Within PBEsol, a (11-20)-oriented surface of GaBN2 in R3m (d_slab = 4.3 Å) is found to have a valence band maximum below the vacuum level of 5.0 eV. A (010)-oriented surface of In4AlAs2Sb3 in Cm (d_slab = 6.7 Å) was studied in PBEsol, where its valence band maximum below the vacuum level equals 4.8 eV. A freestanding sheet of orthorhombic germanium selenide (1 ML) was studied in LDA, where its valence band maximum below the vacuum level equals 4.4 eV. When GeSe (orthorhombic (GeS-type, Pnma)) is measured, the ionisation energy is 5.47 eV (photoemission). A freestanding sheet of ordered InSe0.5S0.5 in R3m (N = 2 layers) was studied in HSE06, where its valence band maximum below the vacuum level equals 6.2 eV.